## CNb24Si48 in C222, spin polarization neglected
r²SCAN results
average volume per atom: 14 Å³/atom

## CoO8W2Y in P2
r2SCAN+U results
average volume per atom: 12 Å³/atom

## double perovskite Ba2InO6Ta
r2SCAN+rVV10 results
average volume per atom: 14 Å³/atom

## Hf15O32Si in Im-3m
r²SCAN results
average volume per atom: 10 Å³/atom

## Cu2SiTe3 in Cc
HSEsol results
average volume per atom: 25 Å³/atom

## GeMnTe4Tl2 in I-42m
r2SCAN+rVV10 results
average volume per atom: 31 Å³/atom
lab value: volume 30.70 Å³/atom (175 K, diffraction)

## In4Zr16CN12 in P63mc, no spin
r²SCAN results
average volume per atom: 14 Å³/atom

## BaCuF4 in I4/mcm
r²SCAN results
average volume per atom: 16 Å³/atom
lab value: BaCuF4 (Cmc21): volume 14.46 Å³/atom (diffraction)

## Ba6Al2O8(O2) in I4/m
r²SCAN results
average volume per atom: 18 Å³/atom

## Ni3Ga3Al4 in Im-3m
r²SCAN results
average volume per atom: 15 Å³/atom

## AuLi6Tl in R-3m
r2SCAN+rVV10 results
average volume per atom: 17 Å³/atom

## C17V40 in P-1, spin polarization neglected
r²SCAN results
average volume per atom: 10 Å³/atom

## Ag3Au2Sn in R32
r²SCAN results
average volume per atom: 18 Å³/atom

## I3O9Sm in P21/c
r²SCAN results
average volume per atom: 16 Å³/atom

## γ-Mo4O11 in Pnma
HSE results
average volume per atom: 15 Å³/atom
lab value: volume 15.04 Å³/atom (diffraction)

## mcbirneyite (Cu3O8V2)
r²SCAN results
average volume per atom: 12 Å³/atom
lab value: volume 11.98 Å³/atom (diffraction)

## Ag2CdGeTe4 in I-4
r2SCAN+rVV10 results
average volume per atom: 32 Å³/atom

## Br3Y2 in C2/m
vdW-DF3-opt2 results
average volume per atom: 29 Å³/atom

## AgGaMgTe3 in P-4
HSE06+D3 results
average volume per atom: 30 Å³/atom

## AsPoRh in P213
r2SCAN+rVV10 results
average volume per atom: 21 Å³/atom

## AgNd3S7Si in P63
HSE results
average volume per atom: 22 Å³/atom

## T′-phase CuLa2O4
r2SCAN+rVV10 results
average volume per atom: 14 Å³/atom
lab value: CuLa2O4 (Cmce): volume 13.63 Å³/atom (diffraction)

## GeIn2MgN4 in I-42m
r2SCAN+rVV10 results
average volume per atom: 14 Å³/atom

## Cs2Cd2S3 in C2/m
HSE06+D3 results
average volume per atom: 30 Å³/atom